Simulation summary

According to hybrid DFT (HSE06), Pb$_{4}$SSe$_{2}$Te (F222, no. 22) (-1.5% isotropic strain within the (110) plane) has a calculated electronic band gap of 0.34 eV.
At the hybrid DFT (HSE06) level, Ru3Ir2Ni2 (R-3m) (+2% biaxial strain in the (10-10) plane) shows a calculated electronic band gap of 0.00 eV.
In experiments on LaC2 (phase not stated), the band gap is 0 eV (a metal, no gap). According to HSE12s, LaC$_{2}$ (C2/c, no. 15) has a calculated electronic band gap of 0.00 eV.
At the hybrid DFT (HSE06) level, Ti$_{2}$WS$_{2}$Se$_{2}$Te$_{2}$ (P3m1, no. 156) shows a calculated electronic band gap of 0.00 eV.
According to WC, HfAl$_{2}$BaO$_{6}$ (R32, no. 155) has a calculated electronic band gap of 3.19 eV.
According to DD-r2SCANH, InCs$_{2}$Br$_{5}$ (P4/mmm, no. 123) has a calculated electronic band gap of 4.80 eV.
According to DFT (LDA), AlGa$_{7}$Te$_{3}$Se$_{5}$ (P3m1, no. 156) ((0001) plane strained biaxially by +1.5%, remaining dimensions unchanged) has a calculated electronic band gap of 0.15 eV.
At the LAK level, Al$_{2}$Cu$_{2}$PtIrTi$_{2}$ (P$\bar{4}$m2, no. 115) shows a calculated electronic band gap of 0.00 eV.
At the hybrid DFT (HSE06) level, MoNbF$_{6}$ (Fm$\bar{3}$m, no. 225) shows a calculated electronic band gap of 0.00 eV.
At the hybrid DFT (HSE06) level, Nb$_{3}$TiCN$_{3}$ (P3m1, no. 156) (+1.6% isotropic strain within the (0001) plane) shows a calculated electronic band gap of 0.00 eV.
At the DFT (r2SCAN) level, Sn$_{2}$Cd$_{2}$SiO$_{8}$ (C2/m, no. 12) shows a calculated electronic band gap of 1.59 eV.
At the HSEsol level, La$_{2}$AsPO$_{8}$ (I$\bar{4}$, no. 82) (ε_[100] = +2%, uniaxial) shows a calculated electronic band gap of 6.32 eV.
At the HSEsol level, AuCdP (P6$_{3}$/mmc, no. 194) (cell parameters taken from CaAuP) shows a calculated electronic band gap of 0.00 eV.
At the GW (G0W0 from HSE06) level, In$_{2}$Sb$_{4}$O$_{8}$BrCl (I4/mmm, no. 139) shows a calculated electronic band gap of 2.27 eV.
As measured, PbSe0.5Te0.5 (alloy, Fm-3m) has a band gap of 0.3 eV (300 K, optical gap). According to r2SCAN+rVV10, Pb$_{2}$SeTe (Pmn2$_{1}$, no. 31) has a calculated electronic band gap of 0.73 eV.
At the optB88-vdW level, C$_{2}$Cl$_{3}$N (P2$_{1}$/c, no. 14) (under 1.5 GPa) shows a calculated electronic band gap of 4.18 eV.
According to DFT (r2SCAN), Fe$_{2}$Mn$_{2}$Sc$_{4}$Si$_{3}$Ge (Pm, no. 6) (+1.5% isotropic strain within the (010) plane) has a calculated electronic band gap of 0.00 eV.
According to N12-SX, Mg3FeO4 (Cmmm) (remark: not the ground state) has a calculated electronic band gap of 3.55 eV.
At the r2SCAN+rVV10 level, In3Al2P2Sb3 (R3m) (+2.4% uniaxial strain along [1-100]) shows a calculated electronic band gap of 0.00 eV.
At the PBE0 level, rhombohedral HfTiSnS6 (R-3) shows a calculated electronic band gap of 1.75 eV.
According to HISS, CI2Se4 (Pna21) (at 2 GPa) has a calculated electronic band gap of 2.47 eV.
At the AM05 level, Cd$_{3}$MnMg$_{4}$S$_{4}$Te$_{4}$ (Cm, no. 8) (uniaxial strain ∥ [010]: +4.5%, transverse dimensions constant) shows a calculated electronic band gap of 1.30 eV.
At the M06-SX level, Sn$_{3}$S$_{3}$Se$_{2}$Te (P3m1, no. 156) shows a calculated electronic band gap of 0.00 eV.
According to DFT-PBEsol, InGeP (R3m, no. 160) has a calculated electronic band gap of 0.00 eV.